Computed values

compound, space group, case, method, result, experimental value
SnTl2Cl6, Fm-3m, -, PBE, lattice parameter a 10.28 angstrom; ρ 4.531 g cm⁻³; avg. NN distance r_NN 2.729 angstrom; shortest Tl–neighbor distance in the first coordination shell 3.634 angstrom; first-shell Tl bond distance (max.) 3.634 angstrom, a = 9.97 Å (K2PtCl6 type)
TaWCN, P3m1, -, PBE, lattice parameter a 3.152 angstrom; c lattice constant 6.032 angstrom; ρ 12.50 g cm⁻³; avg. NN distance r_NN 1.995 angstrom, -
Bh CoPt, P-6m2, at 8 GPa, PBEsol, lattice parameter a 2.656 angstrom; c lattice constant 4.156 angstrom; ρ 16.61 g cm⁻³; avg. NN distance r_NN 2.583 angstrom; average Co-site bond length (12 nearest neighbors) 2.619 angstrom, CoPt (P4/mmm) at ambient pressure: density = 15.5 g/cm³ (equiatomic permanent-magnet alloy)
Mg2CdZn2O5, Imm2, -, r²SCAN, lattice parameter a 3.283 angstrom; lattice parameter b 3.286 angstrom; c lattice constant 23.39 angstrom; ρ 4.894 g cm⁻³; avg. NN distance r_NN 1.995 angstrom, -
ReMoS4, -, two-dimensional crystal, PBE, lattice parameter a 3.143 angstrom; lattice parameter b 5.562 angstrom; avg. NN distance r_NN 2.397 angstrom; geometric thickness (center to center of the outermost atoms) 3.267 angstrom; shortest Mo–neighbor distance in the first coordination shell 2.407 angstrom; first-shell Mo bond distance (max.) 2.465 angstrom, -
Ti2CSi, Pmmn, at 3 GPa, r²SCAN, lattice parameter a 2.982 angstrom; lattice parameter b 4.805 angstrom; c lattice constant 7.248 angstrom; ρ 4.344 g cm⁻³; avg. NN distance r_NN 2.176 angstrom; avg. 1NN shell distance (Ti site) 2.293 angstrom, -
tetragonal TiPbO3, -, +1.5% uniaxial strain along [001], PBEsol, lattice parameter a 3.850 angstrom; ρ 7.858 g cm⁻³; avg. NN distance r_NN 1.987 angstrom; shortest O–neighbor distance in the first coordination shell 1.758 angstrom; first-shell O bond distance (max.) 1.966 angstrom; strain averaged over the two transverse directions -0.317 %, "unstrained TiPbO3 (P4mm): density = 7.9 g/cm³ (single crystal); unstrained TiPbO3 (tetragonal perovskite, P4mm): a = 3.902, c = 4.156 Å (single crystal, 298 K, neutron diffraction)"
Y2Zr3Al3, Amm2, -, PBE, lattice parameter a 5.007 angstrom; lattice parameter b 6.511 angstrom; c lattice constant 11.07 angstrom; ρ 4.900 g cm⁻³; avg. NN distance r_NN 2.959 angstrom; shortest Al–neighbor distance in the first coordination shell 2.837 angstrom, -
PdPt3Ge4, Pm, -2% uniaxial strain along [010], r²SCAN, lattice parameter a 5.806 angstrom; lattice parameter b 3.612 angstrom; c lattice constant 6.207 angstrom; ρ 12.53 g cm⁻³; avg. NN distance r_NN 2.490 angstrom; shortest Pd–neighbor distance in the first coordination shell 2.492 angstrom, -
InSc2YN4, I-4m2, +2% biaxial strain in the (001) plane, PBE, lattice parameter a 4.773 angstrom; c lattice constant 9.213 angstrom; ρ 5.534 g cm⁻³; avg. NN distance r_NN 2.257 angstrom; shortest Y–neighbor distance in the first coordination shell 2.384 angstrom; first-shell Y bond distance (max.) 2.388 angstrom, -
Hf2VN3, P2/m, +1.2% biaxial strain in the (001) plane, PBEsol, lattice parameter a 5.467 angstrom; lattice parameter b 3.145 angstrom; c lattice constant 7.503 angstrom; ρ 11.58 g cm⁻³; avg. NN distance r_NN 2.156 angstrom; shortest Hf–neighbor distance in the first coordination shell 2.115 angstrom, -
Mg14SiBi, Amm2, -0.75% biaxial strain in the (001) plane, PBE, lattice parameter a 10.14 angstrom; lattice parameter b 6.439 angstrom; c lattice constant 11.04 angstrom; ρ 2.658 g cm⁻³; avg. NN distance r_NN 3.091 angstrom; shortest Mg–neighbor distance in the first coordination shell 3.010 angstrom, -
simple cubic Sb, -, -, r²SCAN, lattice parameter a 3.094 angstrom; ρ 6.827 g cm⁻³; avg. NN distance r_NN 3.094 angstrom; minimum Sb–neighbor distance d_min 3.094 angstrom, a = 3.16 Å (diffraction); Sb (R-3m): density = 6.69 g/cm³ (300 K)
Mg7Tb13Co4, R3m, -, PBE, lattice parameter a 9.541 angstrom; c lattice constant 23.24 angstrom, -
Ti6Nb2Si7Ge, Pmmm, at 6 GPa, r²SCAN, lattice parameter a 3.569 angstrom; lattice parameter b 4.262 angstrom; c lattice constant 15.11 angstrom; ρ 5.364 g cm⁻³; avg. NN distance r_NN 2.585 angstrom; shortest Si–neighbor distance in the first coordination shell 2.545 angstrom, -
Cu2Mn2AsSb, P21/m, -4.5% uniaxial strain along [100], PBE, lattice parameter a 6.116 angstrom; lattice parameter b 3.973 angstrom; c lattice constant 7.898 angstrom; ρ 7.505 g cm⁻³; avg. NN distance r_NN 2.529 angstrom; shortest Sb–neighbor distance in the first coordination shell 2.636 angstrom, -
MgO, -, +2.4% biaxial strain in the (111) plane, PBE, lattice parameter a 4.304 angstrom; ρ 3.360 g cm⁻³; avg. NN distance r_NN 2.152 angstrom; shortest Mg–neighbor distance in the first coordination shell 2.152 angstrom; first-shell Mg bond distance (max.) 2.152 angstrom; strain component in the direction normal to (111) -0.798 %, "unstrained MgO (NaCl type, Fm-3m): a = 4.211 Å; unstrained MgO (periclase, Fm-3m): density = 3.58 g/cm³ (298 K)"
CdBaF4, R-3m, -, PBEsol, lattice parameter a 4.130 angstrom; c lattice constant 19.73 angstrom; ρ 5.568 g cm⁻³; avg. NN distance r_NN 2.388 angstrom, -
ZrAl2PbO6, P4/mmm, at 4 GPa, PBEsol, lattice parameter a 3.672 angstrom; c lattice constant 7.416 angstrom; ρ 7.446 g cm⁻³; avg. NN distance r_NN 1.978 angstrom; shortest Pb–neighbor distance in the first coordination shell 2.596 angstrom; first-shell Pb bond distance (max.) 2.804 angstrom, -
InScY2N4, I-4m2, +1.5% biaxial strain in the (001) plane, PBE, lattice parameter a 4.865 angstrom; c lattice constant 9.366 angstrom; ρ 5.898 g cm⁻³; avg. NN distance r_NN 2.317 angstrom; shortest N–neighbor distance in the first coordination shell 2.247 angstrom; first-shell N bond distance (max.) 2.436 angstrom, -
WPO5, Pnma, +0.5% biaxial strain in the (001) plane, PBEsol, lattice parameter a 11.28 angstrom; lattice parameter b 5.350 angstrom; c lattice constant 6.603 angstrom; ρ 4.912 g cm⁻³; avg. NN distance r_NN 1.626 angstrom; shortest W–neighbor distance in the first coordination shell 1.861 angstrom, "WPO5 (Pnma): a = 11.188, b = 5.228, c = 6.558 Å (single crystal, single-crystal X-ray diffraction at room temperature, on the paper's own axes)"
CuPt-ordered GaP0.5As0.5, -, -, PBE, lattice parameter a 3.976 angstrom; c lattice constant 19.49 angstrom; ρ 4.579 g cm⁻³; avg. NN distance r_NN 2.411 angstrom; shortest P–neighbor distance in the first coordination shell 2.386 angstrom; first-shell P bond distance (max.) 2.419 angstrom, -
graphite (C), P63/mmc, -2.4% biaxial strain in the (0001) plane, rev-vdW-DF2, lattice parameter a 2.406 angstrom; c lattice constant 6.605 angstrom; ρ 2.408 g cm⁻³; avg. NN distance r_NN 1.389 angstrom; shortest C–neighbor distance in the first coordination shell 1.389 angstrom; first-shell C bond distance (max.) 1.389 angstrom, "unstrained C (graphite (A9), P63/mmc): a = 2.461, c = 6.707 Å; unstrained C (lonsdaleite, P63/mmc): density = 3.51 g/cm³"
InGaN2, Cm, -, PBEsol, lattice parameter a 12.37 angstrom; lattice parameter b 3.347 angstrom; c lattice constant 8.008 angstrom; ρ 6.618 g cm⁻³; avg. NN distance r_NN 1.996 angstrom; conventional unit cell angle β 105.1 degrees, -